DFT results

Calculations on Si5CGe4 [#119] with vdW-DF-C09 yield a density of electronic states g(E) within roughly 0.2 eV on either side of the Fermi level of 0.068 states/eV per atom.
With DFT (r2SCAN), we obtain for bcc Ni a density of electronic states g(E) within roughly 0.2 eV on either side of the Fermi level of 1.463 states/eV per atom, a mean carrier speed at the Fermi energy of 2.981 10⁵ m/s, an electron spin polarization in an energy window around EF of -80.36 % and a largest on-site spin moment of 0.706 μB. Experimentally, Ni (Fm-3m) has an ordered moment of 0.62 μB (for Ni, neutron scattering).